DFT results

Crystal, Symmetry, Case, Functional, Remark, Calculated electronic band gap [eV], experimental value
Mn1 Os1 Si4, P4/mmm, -, DFT-HSE06, -, 0.0, -
B2 ruthenium monoaluminide, -, -, TASK, -, 0.0, "band gap 0 eV (metallic, no gap)"
Ga3P2As, Pmn21, -, HISS, -, 2.3, -
Al3 As2 Sb1, Imm2, (010) in-plane biaxial strain of +1.5%, DFT-HSE06, -, 1.8, -
Pb1 Se1 Te1 Zn1, R3m, -, B3LYP+SOC, -, 1.2, -
Ca1 La2 Mg3, P4/mmm, at the lattice parameters of SrMg₃La₂, sX-LDA, -, 0.0, -
CuNb2S5O, P1, -, PBEsol+SOC, -, 0.0, -
Co2 Ge2 Ni1 Pt1, Pmm2, -, DFT-HSE06, doubtful: the cell isn't fully relaxed, 0.0, -